Nb3B4 (Immm)
functional: GGA-PBE
volume: 10.5 Å³/atom
observed: volume = 10.97 Å³/atom (diffraction)

chalcopyrite CuAlS₂ (I-42d)
functional: GGA-PBE
volume: 18.9 Å³/atom
observed: volume = 18.57 Å³/atom (diffraction)

PbAl₂HfO₆ (Imm2), -3% (010) biaxial strain, out-of-plane dimension fixed
functional: MACE-MPA-0 (machine-learned potential)
energy relative to the unstrained cell: 28.43 meV/atom
mean in-plane stress, positive in tension: -14.88 GPa

NiSi₃P₄ (I-42m)
functional: AM05
calculated band gap: 0.28 eV

InHF₂ (P4/mmm)
functional: GGA-PBE
volume: 16.9 Å³/atom

NiPt (P-6m2), +1.2% uniaxial strain along [0001]
functional: GGA-PBEsol
calculated band gap: 0.00 eV
observed: unstrained Pt0.5Ni0.5 (alloy, disordered fcc, Fm-3m): band gap = 0 eV (a metal, no gap)

AlVO₄ (I-4m2)
functional: PBE0
calculated smallest direct gap: 2.471 eV

ordered Ba₀.₅Sr₀.₅MnO₃ (P-6m2), uniaxial strain ∥ [1-100]: +2.4%, transverse dimensions constant
functional: GGA-PBE
remark: not the ground state
largest spin moment on one atom: 2.727 μB
energy relative to the unstrained cell: 2.846 meV/atom
uniaxial stress, positive in tension: 3.022 GPa

AlInGa₄N₆ (Cm), [100]–[010] shear strain: +1.5%
functional: GGA-PBE
mean distance to the nearest neighbour: 1.953 Å
shortest distance from Al to its first shell of neighbours: 1.900 Å
longest distance from Al to its first shell of neighbours: 1.935 Å

ordered Ta₀.₂₅Nb₀.₇₅N (P-6m2)
functional: SCAN
remark: doubtful
density of states within about 0.2 eV of the Fermi level: 0.068 states/eV per atom

ordered Mg₀.₅Zn₀.₅S₀.₆₂₅Se₀.₃₇₅ (R3m)
functional: GGA-PBE
hole mass (harmonic mean over directions): 0.435 m_e

CuPt-ordered In₀.₅Ga₀.₅As (R3m), +1% (0001) biaxial strain, out-of-plane dimension fixed
functional: GGA-PBE
remark: without LO-TO splitting
highest zone-center phonon: 231 cm-1